Calculated properties

formula; space group; system; lab value; theory; remark; result
GaHo2Te; #63; -; -; r2SCAN+rVV10; -; cell volume per atom 25.4 Å³ per atom
In4As3Se; Pm-3m; -; -; r2SCAN+rVV10; -; cell volume per atom 22.9 Å³ per atom
Ti2SrBaO6; #107; -; "Ba0.5Sr0.5TiO3 (alloy, Pm-3m): optical gap 3.2 eV (film, spin-coated at 8000 rpm on Si, annealed at 850 C, Tauc plot from reflectance); Ti2SrBaO6 (alloy, Pm-3m): smallest direct gap 3.96 eV (film, optical transmittance)"; HSE06; -; "calculated minimum direct energy gap 3.34 eV; calculated band gap with SOC 3.34 eV"
Ni25Si9N; #143; without spin polarization; -; r2SCAN; -; cell volume per atom 10.6 Å³ per atom
B32 InLi; -; (311)-oriented surface; -; r2SCAN; -; work function 3.81 eV
InMoZr2; #123; (001)-oriented surface; -; r2SCAN; -; surface energy σ 1.47 J/m^2
η-phase (Ni2Nb3Si); -; -; -; RPBE; −2.91 eV and −3.45 eV on other faces; CO adsorption energy using the revised PBE functional of Hammer, Hansen and Nørskov -3.20 eV
RhCoCa3O6; #15; -; -; r2SCAN+U; -; cell volume per atom 11.9 Å³ per atom
ReTiHf; #129; -; -; r2SCAN; -; compression modulus 157 GPa
Zn2Fe3; #2; -; -; r2SCAN; -; "D_calc 7.93 g/cm³; ΔE vs. competing phases 43 meV per atom; atomisation energy per atom 3.36 eV atom⁻¹; electronic DOS g(EF) 0.43 per eV per atom"
cubic antiperovskite Ca3SbN; -; temperature: 300, doping: 20; -; r2SCAN's bands with HSE06's correction to the gap (with spin-orbit coupling); -; calculated band gap (+) or band overlap (−) with spin–orbit coupling 1.00 eV
V4Ni2O9; #2; -; -; r2SCAN+U; -; "D_calc 5.18 g/cm³; ΔE vs. competing phases 21 meV per atom"
Ni2N; P4/mmm; (211) surface, no spin; -; r2SCAN; -; surface energy σ 1.50 J/m^2
rubicline (AlRbSi3O8); -; (100)-oriented surface; -; r2SCAN+rVV10; -; "semilocal EA 2.31 eV; ionization potential (semilocal DFT) 7.88 eV"
AgCu4La; #65; (001)-oriented surface; -; r2SCAN; -; surface energy σ 1.22 J/m^2
Mg11Cd4SnTe16; I-42m; -; -; HSEsol; -; net spin moment 0.00 Bohr magnetons per atom
Ag3NbSe4; P-43m; -; -; r2SCAN; -; cell volume per atom 29.8 Å³ per atom
AlSrSiN3; #4; -; -; HSE06; -; calculated minimum direct energy gap 4.75 eV
Nb2SrBa3O9; #164; -; -; evGW0 from r2SCAN; -; evGW0 direct band gap 5.21 eV
periclase (MgO); -; -; formation enthalpy -601.6 kJ/mol; r2SCAN; -; enthalpy of formation -3.00 eV atom⁻¹
ScVO4; Cmcm; -; -; HSE06; -; minimum vertical separation between the two lowest conduction bands near the CBM (HSE06, up to 5 eV) 0.43 eV
SnAl8Zn15Ag8O32; #82; -; -; r2SCANh; -; "calculated band gap with SOC 1.46 eV; D_calc 5.71 g/cm³; ΔE vs. competing phases 143 meV per atom"
CoCd15Cu32O64; #1; -; -; r2SCAN+U; -; enthalpy of formation -0.84 eV atom⁻¹
Pd8SbAs2; #12; -; -; r2SCAN; -; "modulus of elasticity in shear 32 GPa; elastic modulus (E) 90 GPa"
GaInAsP; #25; -; -; r2SCAN+rVV10; -; "Wulff shape flatness 1.05; particle sphericity from the Wulff construction 0.92"
IrPrI; #164; -; -; r2SCAN+rVV10; -; "E_exfol 14.1 meV/Å^2; exfoliation energy excluding the vdW contribution 1.9 meV/Å^2"
MgHfBr6; P-31c; (2-1-16) surface; -; r2SCAN+rVV10; -; surface energy σ 0.21 J/m^2
GdH2Cl; #166; -; -; r2SCAN+rVV10; -; compression modulus 40 GPa
AlYbB4; #55; -; -; r2SCAN; -; compression modulus 176 GPa
TaZrN; #129; (001)-oriented surface; -; r2SCAN; -; "DFT-r2SCAN adsorption energy of atomic hydrogen 0.20 eV; adsorption energy of OH calculated with the r²SCAN functional -0.931 eV; atomic hydrogen adsorption energy minus OH adsorption energy from the r²SCAN meta-GGA 1.13 eV"
Mn16TiSi15O48; P1; (10-1) surface; -; r2SCAN+U; -; surface energy σ 0.89 J/m^2
RuTmCe; #62; (111)-oriented surface; -; r2SCAN; -; work function 2.76 eV